{"formula": "rhombohedral ordered Mg₀.₆₂₅Zn₀.₃₇₅S", "sg": "R3m, #160", "xc": "PBE", "heat of formation [eV/atom]": -1.01}
{"formula": "TiTa", "sg": "R-3m", "xc": "r2SCAN", "remark": "doubtful: it includes the strain energy of another functional's geometry", "heat of formation [eV/atom]": 0.14}
{"formula": "trigonal La₂NAs", "sg": "P3m1, #156", "xc": "LDA", "heat of formation [eV/atom]": -1.08}
{"formula": "Ca5Si3", "sg": "I4/mcm", "experimental value": "formation enthalpy = -442 kJ/mol (give or take 0.036, at 298 K, from vapour pressures by Knudsen effusion)", "xc": "PBE", "heat of formation [eV/atom]": -0.49}
{"formula": "tetragonal CuZnS₂", "sg": "P4̄m2, #115", "xc": "LDA", "heat of formation [eV/atom]": -0.59}
{"formula": "cubic FeCoNi₂", "sg": "F4̄3m, #216", "xc": "r2SCAN", "remark": "doubtful: it includes the strain energy of another functional's geometry", "heat of formation [eV/atom]": -0.02}
{"formula": "monoclinic ordered Ga₀.₅Al₀.₅N", "sg": "Pm, #6", "xc": "MACE-MPA-0+D3(BJ) (machine-learned potential)", "heat of formation [eV/atom]": -1.09}
{"formula": "Ag6CSe", "sg": "P-6m2", "xc": "PBE", "remark": "doubtful: it includes the strain energy of another functional's geometry", "heat of formation [eV/atom]": 0.66}
{"formula": "rhombohedral ordered Zr₀.₂₅Ti₀.₇₅N", "sg": "R3̄m, #166", "xc": "SevenNet-l3i5 (machine-learned potential)", "heat of formation [eV/atom]": -1.72}
{"formula": "orthorhombic ordered Ca₀.₅Sr₀.₅SnO₃", "sg": "Amm2, #38", "xc": "PBEsol", "heat of formation [eV/atom]": -2.22}
{"formula": "trigonal ordered W₀.₅Mo₀.₅S₂", "sg": "P3̄m1, #164", "xc": "LDA", "remark": "doubtful: it includes the strain energy of another functional's geometry", "heat of formation [eV/atom]": -1.07}
{"formula": "hexagonal AgCu₂Al", "sg": "P6̄m2, #187", "xc": "r2SCAN", "remark": "doubtful: it includes the strain energy of another functional's geometry", "heat of formation [eV/atom]": -0.03}
{"formula": "YFeGa", "sg": "Pnma", "xc": "PBE", "heat of formation [eV/atom]": -0.32}
{"formula": "rhombohedral NiFeO₃", "sg": "R32, #155", "xc": "revPBE", "heat of formation [eV/atom]": -0.94}
{"formula": "tetragonal Ca₂HfPbO₆", "sg": "P4/mmm, #123", "xc": "MACE-MPA-0 (machine-learned potential)", "heat of formation [eV/atom]": -2.49}
{"formula": "Pb2ZrTiO6", "sg": "I4mm", "xc": "WC", "remark": "doubtful: it includes the strain energy of another functional's geometry", "heat of formation [eV/atom]": -2.45}
{"formula": "monoclinic Pt₂IrAg", "sg": "C2/m, #12", "xc": "PBEsol", "heat of formation [eV/atom]": 0.19}
{"formula": "hexagonal TaWSe₄", "sg": "P6̄m2, #187", "xc": "rev-vdW-DF2", "heat of formation [eV/atom]": -0.67}
{"formula": "rhombohedral ordered InGa₀.₅Al₀.₅S₃", "sg": "R3, #146", "xc": "PBE", "remark": "doubtful: it includes the strain energy of another functional's geometry", "heat of formation [eV/atom]": -0.75}
{"formula": "rhombohedral BiAlO3", "sg": "R3c", "xc": "WC", "heat of formation [eV/atom]": -2.32}
{"formula": "tetragonal YSi₂NbO₈", "sg": "I4̄m2, #119", "xc": "LDA", "remark": "doubtful: it includes the strain energy of another functional's geometry", "heat of formation [eV/atom]": -3.25}
{"formula": "hexagonal ordered Hf₀.₅Ti₀.₅N", "sg": "P6̄m2, #187", "xc": "TPSS", "remark": "doubtful: it includes the strain energy of another functional's geometry", "heat of formation [eV/atom]": -1.74}
{"formula": "Pd2In3", "sg": "P-3m1", "experimental value": "formation enthalpy = -276.1 kJ/mol, or -0.5724 eV/atom (powder, 320 K, tin solution calorimetry)", "xc": "PET-OMat-S (machine-learned potential)", "heat of formation [eV/atom]": -0.47}
{"formula": "hexagonal RuTaCN", "sg": "P6₃mc, #186", "xc": "PBEsol", "heat of formation [eV/atom]": -0.12}
{"formula": "tetragonal La₂CrO₆", "sg": "I4̄2m, #121", "xc": "PBEsol", "heat of formation [eV/atom]": -2.86}
{"formula": "cubic BaPbTi₂O₆", "sg": "Fm3̄m, #225", "xc": "PBEsol", "remark": "doubtful: it includes the strain energy of another functional's geometry", "heat of formation [eV/atom]": -2.76}
{"formula": "CuNbO3", "sg": "R3c", "xc": "SevenNet-0 (machine-learned potential)", "heat of formation [eV/atom]": -1.84}
{"formula": "trigonal ordered GaSe₀.₇₅S₀.₂₅", "sg": "P3m1, #156", "xc": "PET-OMat-S+D3(BJ) (machine-learned potential)", "heat of formation [eV/atom]": -0.59}
{"formula": "rhombohedral ordered Sn₁.₅Ge₁.₅N₄", "sg": "R3̄m, #166", "xc": "PBEsol", "remark": "doubtful: it includes the strain energy of another functional's geometry", "heat of formation [eV/atom]": -0.02}
{"formula": "cubic potassium metatantalate", "case": "starting from the R3c structure", "experimental value": "formation enthalpy = -2.919 eV/atom (perovskite, powder, calorimetry)", "xc": "vdW-DF-cx", "remark": "doubtful: it includes the strain energy of another functional's geometry", "heat of formation [eV/atom]": -2.84}
{"formula": "rhombohedral InAl₂BAs₄", "sg": "R3m, #160", "xc": "r2SCAN+D3(BJ)-ATM", "heat of formation [eV/atom]": -0.20}
{"formula": "rhombohedral ordered CdS₀.₈Se₀.₂", "sg": "R3m, #160", "xc": "r2SCAN", "remark": "doubtful: it includes the strain energy of another functional's geometry", "heat of formation [eV/atom]": -0.78}